Formula	Space group	Case	measured	Theory	Remark	Result
hexagonal CsCoFeO4	P6_3	-	-	r2SCAN meta-GGA	-	computed minimum direct band gap 1.14 eV
hexagonal TmScF6	P-6	-	-	HSE06 hybrid DFT	4f levels left out	computed E_gap 8.93 eV
tetragonal EuPd2Si2	I4/mmm	-	-	r2SCAN meta-GGA	-	highest magnetic moment on any atom 6.71 μB; magnetisation μ0M 0.00 T; absolute spin polarisation at the Fermi level 0.0 %; energetic preference for ferromagnetism over the lowest-lying alternative ordering -19 meV per magnetic atom
trigonal Th3O4NH	P3m1	-	-	HSE06 hybrid DFT	-	computed E_gap 4.17 eV
rhombohedral Ca3Mg2N3I	R3m	-	-	DFT (PBE)	-	mass per unit volume 3.51 g/cm³; decomposition energy ΔEd (compound minus competing phases) 63 meV/atom; crystal binding energy relative to isolated atoms 3.77 eV atom⁻¹
scheelite-type YVO4	-	-	bulk modulus 138 GPa (powder, high-pressure XRD)	r2SCAN meta-GGA	-	bulk modulus 156 GPa
cubic Y4Sn3	I-43d	-	-	DFT (PBE)	-	V/N 28.8 Å^3/atom
Cr2F7	C2/c	-	-	r²SCAN+U	-	net magnetization 0.00 μ_B/atom
tetragonal Mn3NiC	P-4m2	-	-	DFT (PBE)	-	V/N 11.2 Å^3/atom
RbCrCl3	C2/c	-	-	PBE+U	-	highest magnetic moment on any atom 3.43 μB; magnetisation μ0M 0.00 T; energetic preference for ferromagnetism over the lowest-lying alternative ordering -21 meV per magnetic atom
tetragonal Ce2ScSi2	P4/mbm	-	-	DFT (PBE)	-	formation energy -0.65 eV atom⁻¹
LiSr2Rh	Fm-3m	-	-	r2SCAN meta-GGA	-	net magnetization 0.00 μ_B/atom
tetragonal RbReO4	I4_1/amd	-	-	HSE06 hybrid DFT	-	computed E_gap 5.89 eV
tetragonal Li2SiN2	I-42d	-	-	r2SCAN meta-GGA	-	formation energy -1.07 eV atom⁻¹
rhombohedral Sc2Fe3Co	R-3m	-	-	r2SCAN meta-GGA	-	V/N 14.5 Å^3/atom
MnAs2	I212121	-	-	a test of r²SCAN's magnetic order (no splitting calculated)	-	average altermagnetic spin splitting (HSE06) 0.000 eV
Na3LuBr6	P21/c	-	-	HSE06 hybrid DFT	-	computed E_gap 5.55 eV
BaVS3	Cmc21	-	-	r²SCAN+rVV10	-	computed E_gap 0.42 eV
orthorhombic Rb2PdP2	Cmcm	-	-	DFT (PBE)	-	net magnetization 0.00 μ_B/atom
PbTi3O7	P21/m	-	-	r2SCAN meta-GGA	-	ε∞ (r2SCAN) 5.94
Li3Mn2SnP	P4mm	-	-	r2SCAN meta-GGA	-	mass per unit volume 3.93 g/cm³; crystal binding energy relative to isolated atoms 3.04 eV atom⁻¹
orthorhombic V3AsN	Cmcm	spin-restricted	-	r2SCAN meta-GGA	-	V/N 11.8 Å^3/atom
monoclinic Sr2HfTiO6	P2_1	-	-	r2SCAN meta-GGA	-	mass per unit volume 6.39 g/cm³; decomposition energy ΔEd (compound minus competing phases) 16 meV/atom; crystal binding energy relative to isolated atoms 6.71 eV atom⁻¹
BaCu2As4	I4/mmm	-	-	r²SCAN+rVV10	-	mass per unit volume 6.01 g/cm³; decomposition energy ΔEd (compound minus competing phases) 77 meV/atom; crystal binding energy relative to isolated atoms 3.64 eV atom⁻¹; density of states at the Fermi energy 0.26 per eV per atom
cubic Fr2HfI6	Fm-3m	-	-	HSE06 hybrid DFT	-	computed minimum direct band gap 3.08 eV
trigonal ZnMn2O3	P-3m1	-	-	r2SCAN meta-GGA	-	mass per unit volume 5.93 g/cm³; decomposition energy ΔEd (compound minus competing phases) 63 meV/atom; crystal binding energy relative to isolated atoms 4.49 eV atom⁻¹
orthorhombic V3NF5	Pmn2_1	-	-	a study of an altermagnet's splitting in HSE06 (with r²SCAN's k-mesh correction)	-	average altermagnetic spin splitting (HSE06) 0.039 eV
orthorhombic TeClF5	Cmcm	-	-	r²SCAN+D4	-	net magnetization 0.00 μ_B/atom
rhombohedral Ca2FeNbO6	R3	-	-	PBE+U	-	highest magnetic moment on any atom 3.86 μB; magnetisation μ0M 0.00 T; energetic preference for ferromagnetism over the lowest-lying alternative ordering -18 meV per magnetic atom
cubic Hf4Ir7Ge6	Im-3m	-	-	r2SCAN meta-GGA	-	net magnetization 0.00 μ_B/atom
SO3I2Cl	C2/m	-	-	DD-r²SCANH with spin-orbit coupling	-	computed E_gap 1.67 eV
Sb2Te3	C2/m	-	-	r²SCAN+D4	-	net magnetization 0.00 μ_B/atom